hybrid DFT (HSE06) predicts that Cd<sub>3</sub>AsCl<sub>3</sub> (Pm) has a calculated minimum direct energy gap of 1.548 eV and a hole effective mass (harmonic mean over directions) of 0.321 m₀. PBEsol+D3 predicts that AgAlSnSe4 (I-4) has a calculated minimum direct energy gap of 1.139 eV. RS-DDH predicts that AlGa<sub>5</sub>P<sub>5</sub>As (P3m1) has a calculated minimum direct energy gap of 1.750 eV. HSE06+D3 predicts that Pt<sub>2</sub>ZrSe<sub>6</sub> (C2/m) (+2.4% biaxial strain in the (001) plane) has a calculated minimum direct energy gap of 1.198 eV and a hole effective mass (harmonic mean over directions) of 0.469 m₀. hybrid DFT (HSE06) predicts that Sr2GaSiP (P21/m) has a calculated minimum direct energy gap of 1.043 eV. hybrid DFT (HSE06) predicts that SnPb<sub>5</sub>S<sub>5</sub>Se (Pm) (-1% uniaxial strain along [100]) has a calculated minimum direct energy gap of 0.463 eV. HISS predicts that Ti<sub>4</sub>ZrSe<sub>10</sub> (P-3m1) (remark: doubtful) has a calculated minimum direct energy gap of 1.005 eV. evGW@r2SCAN predicts that dicyanogen (Pbca) (-1% biaxial strain in the (001) plane) has a calculated minimum direct energy gap of 9.885 eV. hybrid DFT (HSE06) predicts that Rb<sub>6</sub>H<sub>4</sub>ClF (C2/m) (on the lattice of K6H4ClF) has a calculated minimum direct energy gap of 4.502 eV. DD-RSH-CAM predicts that GaYO<sub>3</sub> (Pm-3m) has a calculated minimum direct energy gap of 5.975 eV. HSEsol predicts that AlLuZnSe<sub>4</sub> (I-4) (at 1 GPa) has a calculated minimum direct energy gap of 2.848 eV and a median ħω of optical transitions of 5.689 eV. hybrid DFT (HSE06) gives NaAlSiO4 (I-4) a calculated minimum direct energy gap of 6.636 eV. MN12-SX predicts that AlGaTe<sub>2</sub> (I4/mcm) has a calculated minimum direct energy gap of 1.381 eV. HSE06+D3 gives carbon dioxide (Pbcn) a calculated minimum direct energy gap of 8.352 eV. HSE06@PBE predicts that elpasolite cesium silver bismuth bromide (-1.2% biaxial strain in the (001) plane) has a calculated minimum direct energy gap of 3.172 eV. Experiment gives Cs2AgBiBr6 (Fm-3m) a smallest direct gap of 2.5 eV (film, optical absorption). WC gives PdZrHfS<sub>6</sub> (P1) (-2% biaxial strain in the (010) plane) a calculated minimum direct energy gap of 0.563 eV.